First-principles data

We ran GGA-PBEsol on FeBe₃ in P4/mmm (under uniaxial strain of +1.6% in the [110] direction, other dimensions fixed) (remark: not the ground state) and found that its electronic density of states near the Fermi level (within about 0.4 eV) is 0.532 states/eV per atom, its maximum phonon frequency at Γ (simulation cell) is 599.3 cm-1, its largest on-site spin moment is 1.044 μ_B, its E(ε) − E(0) is 2.352 meV/atom and its applied uniaxial stress (σ > 0 for tension) is 5.319 GPa. We ran r2SCAN+rVV10 on SnBeSeTe in P63mc and found that its average electron effective mass is 0.43 m0. We ran optB88-vdW on MgZrTiO₅ in Cmc2₁ (at 8 GPa) and found that its calculated direct band gap is 3.451 eV. We ran r²SCAN on SrGa₄O₇ in C2/c (under uniaxial strain of +1.6% in the [001] direction, other dimensions fixed) and found that its lowest zone-centre optic mode frequency (negative when imaginary) is 76.64 cm-1. We ran r2SCAN-L on Heusler MnCo₂Si and found that its volume per atom is 11.0 A^3/atom. When it is measured, the volume is 11.09 Å³/atom (diffraction). When NbW in Fd-3m is calculated with HSE, the electronic density of states near the Fermi level (within about 0.2 eV) is 0.613 states/eV per atom and the average Fermi velocity is 7.959 10⁵ m/s. We ran r2SCAN+D3(BJ)-ATM on K₂ZnCl₄ in I4/mmm and found that its calculated band-gap energy is 3.94 eV. When WPt3 in I4/mmm is calculated with MACE-MPA-0 (machine-learned potential), the formation energy is -0.24 eV atom⁻¹.